| formula | symmetry | system | measured | functional | remark | work function [eV] |
|---|---|---|---|---|---|---|
| LaSb2 | P21/c | (010) surface, 14.5 Å film | - | HISS | - | 3.8 |
| TiRuIrAl | - | (110) film, about 11 Å thick | - | DFT-r2SCAN | - | 4.6 |
| Sc2Co3Si | P63/mmc | (10-10) surface, 4.3 Å film | - | DFT-PBEsol | - | 3.4 |
| Pd2Au4In3 | - | (001) film, about 8 Å thick (on the ordered crystal's own axes) | - | DFT-r2SCAN | - | 4.6 |
| ZrPd2Au | I4/mmm | (100)-oriented surface, 4.0 Å thick | - | DFT-r2SCAN | - | 4.6 |
| Ba3Ca | P-6m2 | (11-20) surface, 6.3 Å film | - | vdW-DF3-opt2 | doubtful: a label or description may not fit the structure that was computed | 2.6 |
| Ti3Co2Cu3 | P-62m | (10-10)-oriented surface, 5.6 Å thick | - | DFT-PBEsol | - | 4.0 |
| Sc3Cu4Si2 | P-62m | (10-10)-oriented surface, 16.4 Å thick | - | DFT-PBEsol | - | 3.5 |
| Nb2CSe2 | P-3m1 | 2D sheet, number of layers: 2 | - | DFT-r2SCAN | - | 5.2 |
| Ca3YZr2N6 | C2/m | (010)-oriented surface, 15.1 Å thick | - | r2SCAN+D3(BJ) | - | 3.9 |
| PtNiZn3 | C2/c | (001) surface, 4.3 Å film | - | DFT-r2SCAN | - | 4.6 |
| Mg5Y | P4/mmm | (101) surface, 6.7 Å film | - | HISS | - | 3.5 |
| elemental tantalum (Ta) | Im-3m | (311)-oriented surface, 4.5 Å thick | Ta (Im-3m): work function = 4.25 eV (value recommended in a review of measurements) | DFT-PBEsol | - | 3.9 |
| Ag3Cu2 | P4/nmm | (101)-oriented surface, 11.2 Å thick | - | AM05 | - | 4.1 |
| niobium(IV) fluoride (NbF4) | I4/mmm | 2D sheet, layer number N = 1 | - | DFT (LDA) | - | 5.4 |
| Ti3Co5Al2 | P4/mmm | (110)-oriented surface, 8.2 Å thick | - | DFT-r2SCAN | doubtful | 4.4 |
| YPt2Si | Pnma | (100)-oriented surface, 10.9 Å thick | - | DFT-PBEsol | - | 4.9 |
| gallium mononitride (GaN) | - | thin (110)-oriented layer, thickness ≈ 8 Å | - | PBEsol+SOC | - | 4.7 |
| CeIrSb | Pnma | (010) surface, 9.1 Å film | - | DFT-PBEsol | - | 3.8 |
| RhPd8 | I4/mmm | (110)-oriented surface, 11.6 Å thick | - | DFT-r2SCAN | - | 5.1 |
| Sc3Cu | Immm | (010)-oriented surface, 7.1 Å thick | - | DFT (LDA) | - | 3.5 |
| PtNi6Zn2 | C2/m | (100)-oriented surface, 3.8 Å thick | - | vdW-DF | - | 3.8 |
| Ca5Ag4Zn | P4/mmm | (101)-oriented surface, 3.6 Å thick | - | r2SCAN+rVV10 | - | 3.1 |
| CaPtGe | P21/c | (001)-oriented surface, 7.0 Å thick | - | DFT-r2SCAN | - | 3.8 |
| CaZn2AlSi | - | thin (100)-oriented layer, film thickness ca. 12 Å, Miller indices {100} in the underlying tetragonal lattice, Ba substitution at the outermost Ca positions | - | HSEsol+SOC | - | 3.3 |
| Ti3TaIn2C2 | P3m1 | (11-20)-oriented surface, 7.8 Å thick | - | r2SCAN+SOC | - | 3.5 |
| CaPd4Bi2 | P42/mnm | (100)-oriented surface, 8.0 Å thick | - | WC | - | 3.4 |
| Ag3Cu4 | I4/mmm | (100)-oriented surface, 5.7 Å thick | - | HSE12s | doubtful: the cells may differ in a second way, such as a distortion that only some of them made, so their differences needn't come from the stated change | 4.2 |
| RuIr | P-6m2 | (11-20)-oriented surface, 5.4 Å thick | - | DFT-HSE06 | - | 4.7 |
| CoCu6Al | R-3m | (11-20)-oriented surface, 4.0 Å thick | - | DFT-HSE06 | - | 4.5 |
| Y2Ni3 | Cmce | (110) surface, 8.8 Å film | - | DFT-r2SCAN | - | 3.4 |
| Ti2CoGa | P4/mmm | (110)-oriented surface, 3.9 Å thick | - | r2SCAN+rVV10 | - | 4.2 |